DFT results

Crystal, Space group, Case, Method, Remark, Result, observed
BaBi₂O₆, "P3̄1m, no. 162", -, DFT-PBEsol, -, lowest optical phonon frequency at Γ (imaginary shown as negative) 84.61 cm⁻¹; average high-frequency dielectric constant 4.386; orientation-averaged phonon thermal conductivity at 300 K 3.719 W/(m K); lattice thermal conductivity κ_⊥ (normal to c) at 300 K 4.354 W/(m K); lattice thermal conductivity in the c direction at 300 K 2.448 W/(m K); Tr(κ_L)/3 at 300 K with zero isotopic mass variance 3.724 W/(m K), -
Rb₂ZnGeTe₄, "I4̄2m, no. 121", -, TM, -, formation energy from the elements -0.63 eV atom⁻¹, -
ordered Mg₀.₂Cd₀.₄Zn₀.₄S, "Imm2, no. 44", -, BLYP, -, formation energy from the elements -0.99 eV atom⁻¹, -
Mn₂FeCoHfZrSi₄, "P2, no. 3", -, DFT (r2SCAN), -, mean Fe–neighbor distance (4 nearest neighbors) 2.343 Å; mean Co–neighbor distance (4 nearest neighbors) 2.323 Å, -
ordered Hf₀.₅Zr₀.₅S₁.₅Te₀.₅, "Cm, no. 8", (100) plane strained biaxially by -1.5%, rVV10, without LO-TO splitting, highest Γ-point phonon frequency 304 cm⁻¹, -
Ca3InO, Pm-3m, -, MACE-MPA-0 (machine-learned potential), -, average volume per atom 23.7 Å^3/atom, -
LaPdZn₂Si, "Imm2, no. 44", -, DFT-PBEsol, without LO-TO splitting, highest Γ-point phonon frequency 311 cm⁻¹, -
NaAlH₄ (sodium alanate), "Cmcm, no. 63", -, r²SCAN+D3(BJ)-ATM, -, average volume per atom 12.7 Å^3/atom, NaAlH4 (I41/a): volume 11.92 Å³/atom (diffraction)
cotunnite hafnium oxide, -, -2% strain applied along the [010] axis, PET-OMat-S (machine-learned potential), -, energy relative to the unstrained structure 3.204 meV atom⁻¹; longitudinal stress in uniaxial tension (+) or compression (−) -5.227 GPa, -
ordered In₀.₆Ga₀.₂Al₀.₂P, "Imm2, no. 44", -, DFT (r2SCAN), without LO-TO splitting, highest Γ-point phonon frequency 427 cm⁻¹, -
NaAgAl2S2Te2, C2, -, DFT-PBEsol, without LO-TO splitting, highest Γ-point phonon frequency 424 cm⁻¹, -
Ba₂CaAl, "P4mm, no. 99", -, DFT-PBEsol, -, density 3.517 g/cc; mean nearest-neighbour distance 3.475 Å; lattice constant a 4.000 Å; lattice parameter c 10.09 Å; mean Ba-site bond distance (CN = 13) 4.107 Å, -
TiZr₂MoN₄, "P3m1, no. 156", -, PET-OMat-S (machine-learned potential), -, lowest optical phonon frequency at Γ (imaginary shown as negative) 94.61 cm⁻¹, -
NbCoP, "P6̄2m, no. 189", -, DFT-PBEsol, -, bulk resistivity at room temperature 91.8 micro-ohm cm, -
HfSnPtS₆, "P312, no. 149", -, vdW-DF, -, formation energy from the elements -0.89 eV atom⁻¹, -
Al₃P₂As, "P3m1, no. 156", -, PET-OMat-S (machine-learned potential), -, bulk elastic modulus 77 GPa, -
Nb₂Ga, "P6̄2m, no. 189", -, PET-OMAD-S (machine-learned potential), -, average volume per atom 16.9 Å^3/atom, -
perovskite YRuO₃, -, (010) plane strained biaxially by +2.4%, AM05, -, mean density of states in a window of roughly ±0.4 eV centred on E_F 0.617 states/eV per atom; DOS spin polarization near E_F -25.21 %; highest spin magnetic moment among all atomic sites 0.598 Bohr magnetons, "unstrained YRuO3 (Pnma): ordered moment 0.33 μB (for Ru, 1.7 K, neutron powder diffraction)"
ordered Mg₀.₅Hg₀.₅S, "R3̄m, no. 166", (0001) plane strained biaxially by -0.5%, PET-OMAD-S+D3(BJ) (machine-learned potential), -, "energy relative to the unstrained structure 0.267 meV atom⁻¹; average in-plane normal stress (+ tensile, − compressive) -0.394 GPa", -
Ti₂Nb, "I4/mmm, no. 139", -, vdW-DF-cx, -, average volume per atom 16.8 Å^3/atom, -
LiLuNiSn, "F4̄3m, no. 216", (001) plane strained biaxially by +1%, DFT (LDA), -, "energy relative to the unstrained structure 1.949 meV atom⁻¹; average in-plane normal stress (+ tensile, − compressive) 1.961 GPa", -
ordered Hg₀.₂₅Mg₀.₇₅Se, "Amm2, no. 38", -, DFT-PBEsol, doubtful, ε_s 10.2, -
CsYTe₂, "P3̄m1, no. 164", -, TPSSh, -, theoretical band-gap energy 1.98 eV, -
Ti₂MoCu₆, "P6/mmm, no. 191", -, DFT (r2SCAN), -, density 8.226 g/cc; mean nearest-neighbour distance 2.456 Å; lattice constant a 7.291 Å; lattice parameter c 2.512 Å; mean Mo-site bond distance (CN = 14) 2.701 Å, -